We ran PBEsol+D3(BJ) on trigonal GaZnAu₂Hg [P3m1, #156] (remark: doubtful: it includes the strain energy of another functional's geometry) and found that its formation energy is -0.1 eV per atom.

When cubic V₃Si [Pm3̄m, #221] is calculated with MS-B86bl, the formation energy is -0.3 eV per atom. In the lab, V3Si (Pm-3n) shows a formation enthalpy of -185.6 kJ/mol, or -0.4809 eV/atom (powder, calorimetry).

We ran LDA on PbGe3 [I-42d] and found that its formation energy is 0.2 eV per atom.

We ran HSE06 on InGa3NAs3 [Pm] and found that its formation energy is -0.2 eV per atom.

We ran MS2 on rhombohedral Ag₂KAsCl₆ [R3̄, #148] (remark: doubtful: it includes the strain energy of another functional's geometry) and found that its formation energy is -0.8 eV per atom.

We ran HSE06 on CaY2Zn2Au [I4mm] and found that its formation energy is -0.5 eV per atom.

When orthorhombic Zr₂CaSeO₈ [Cmmm, #65] is calculated with r²SCAN, the formation energy is -2.5 eV per atom.

We ran TM on tetragonal CuAg₂GeS₄ [I4̄, #82] (remark: doubtful: it includes the strain energy of another functional's geometry) and found that its formation energy is -0.2 eV per atom.

When orthorhombic Zn₂MgSrF₈ [Cmmm, #65] is calculated with HSE06, the formation energy is -3.1 eV per atom.

We ran mBEEF on trigonal NbTa₂Mo₃C₆ [P3̄m1, #164] (remark: doubtful: it includes the strain energy of another functional's geometry) and found that its formation energy is -0.2 eV per atom.

When AlNbO4 [P2/c] is calculated with r²SCAN, the formation energy is -3.1 eV per atom.

When orthorhombic WMg₃As₃ [Cmcm, #63] is calculated with r²SCAN, the formation energy is -0.1 eV per atom.

When monoclinic AlIn₄Ir₄B [C2/m, #12] is calculated with PET-OMAD-S (machine-learned potential), the formation energy is -0.3 eV per atom.

We ran r²SCAN on Sr2ZnCdC4N8 [Amm2] and found that its formation energy is -0.5 eV per atom.

When BaAl2Te4 [P4/nbm] is calculated with r2SCAN+rVV10 (remark: doubtful: it includes the strain energy of another functional's geometry), the formation energy is -1.1 eV per atom.

We ran r2SCAN+rVV10 on monoclinic Sn₄Mg₂NaKO₁₀F₂ [C2/m, #12] and found that its formation energy is -2.1 eV per atom.